Computed values

Within rigid-ion Morse (force field), TiSiO4 (C2) (+1% biaxial strain in the (010) plane) is found to have an average volume per atom of 14.2 Å³ per atom.
Within DFT (PBEsol), Cu2S (Pn-3m) is found to have an average volume per atom of 19.2 Å³ per atom. Measurements on Cu2S (P43212) find a volume of 15.02 Å³/atom (diffraction).
Within SevenNet-0 (machine-learned potential), KScTi2O6 (Amm2, no. 38) is found to have a formation energy from the elements of -2.93 eV/atom.
Within DFT (PBE), ZnTlGaO4 (R3m, no. 160) (under uniaxial strain of +2% in the [11-20] direction) is found to have an average volume per atom of 12.8 Å³ per atom.
Within DFT (PBE), BeCu3O4 (Cm) is found to have a density of states N(E) averaged over approximately E_F ± 0.2 eV of 0.686 states/eV per atom, a spin polarization P close to the Fermi level of -7.80 % and a largest single-site spin moment (m_max) of 0.501 μB.
Ba3EuF8 (P4mm) was studied in PBE+U, where its average volume per atom equals 18.0 Å³ per atom.
Within LAK, wurtzite aluminium antimonide (P63mc, no. 186) is found to have a Hill-averaged shear modulus G_H of 33.34 GPa, a Hill-averaged Young's modulus of 82.48 GPa, an elastic stiffness constant C11 of 101.4 GPa, an elastic stiffness constant C12 of 32.62 GPa and an elastic stiffness constant C13 of 21.36 GPa. Experiment gives AlSb (F-43m) a shear modulus of 33 GPa (polycrystal, 298 K) and a Young's modulus of 83 GPa (polycrystal, 298 K).
ordered In0.25Ga0.75P (R3m, no. 160) was studied in DFT (PBEsol), where its formation energy from the elements equals -0.33 eV/atom.
Within DFT (PBE), RhPtPb4 (I422) (+4.5% shear strain between [001] and [110]) is found to have an average nearest-neighbor distance of 2.947 Å, a minimum distance from Pb to its nearest neighbors of 2.933 Å and a longest Pb–neighbour distance in the first coordination sphere of 3.789 Å.
ordered NaTa0.5Nb0.5O3 (R3, no. 146) was studied in SevenNet-0 (machine-learned potential), where its Hill-averaged shear modulus G_H equals 51.44 GPa, its Hill-averaged Young's modulus equals 133.7 GPa, its elastic stiffness constant C11 equals 199.2 GPa, its elastic stiffness constant C12 equals 70.44 GPa, its elastic stiffness constant C13 equals 69.26 GPa and its elastic stiffness constant C33 equals 184.6 GPa.
Within r2SCAN meta-GGA, ordered CdS0.25Se0.75 (P4/mmm, no. 123) is found to have a ρ_calc of 6.646 g cm⁻³, an average nearest-neighbor distance of 2.772 Å, a lattice constant a of 3.992 Å, a c-axis length of 11.27 Å and an average Cd-site bond length (6 nearest neighbors) of 2.821 Å.
Within DFT (PBE), MnV (Pm-3m) is found to have an average volume per atom of 11.9 Å³ per atom. Experimentally, it has a volume of 12.19 Å³/atom (diffraction).
Within DFT-LDA, WReSTe3 (P3m1) is found to have a density of states N(E) averaged over approximately E_F ± 0.2 eV of 0.552 states/eV per atom.
Within SevenNet-l3i5 (machine-learned potential), Ni3Sb2PCl (C2, no. 5) (under uniaxial strain of -3% in the [001] direction) is found to have a strain energy E_s of 3.563 meV/atom and a uniaxial stress σ (positive in tension) of -2.294 GPa.
RuNi2Cu (R3m) was studied in PBE+D2, where its net magnetic moment μ equals 0.16 μB/atom.
Within HSE06 hybrid DFT, ScBi2FeO6 (R3) (+0.75% biaxial strain in the (0001) plane) (remark: not the ground state) is found to have a largest single-site spin moment (m_max) of 3.987 μB.
Within MACE-MPA-0+D3(BJ) (machine-learned potential), ordered W0.5Mo0.5S1.5Te0.5 (P3m1, no. 156) (biaxially strained by -3% in the (0001) plane) is found to have an average volume per atom of 18.4 Å³ per atom.
Mg4Ni5Ga6 (R3m) was studied in DFT (PBE), where its average volume per atom equals 16.5 Å³ per atom.
Within DFT (PBE), Co4SnP8 (I41/a, no. 88) is found to have an average volume per atom of 15.4 Å³ per atom.
Within EAM (force field), Mg2Pd (P6222, no. 180) (remark: doubtful: it relaxed to a cell whose proportions differ from the given one's by over 8%) is found to have a bulk modulus K of 60 GPa.
IrRhAl2 (P4/mmm, no. 123) was studied in DFT (PBEsol), where its elastic-constant Debye temperature T_D equals 437.5 K.
Within EAM (force field), Fe3Co2Ni2 (Cm, no. 8) is found to have a lowest optical phonon frequency at Γ (imaginary shown as negative) of 144.0 cm-1.
SrSnTi2O6 (P4/mmm, no. 123) (at 4 GPa) was studied in DFT (PBEsol), where its average volume per atom equals 11.6 Å³ per atom.
ZrHf2SiO8 (Pm, no. 6) was studied in WC, where its average volume per atom equals 11.4 Å³ per atom.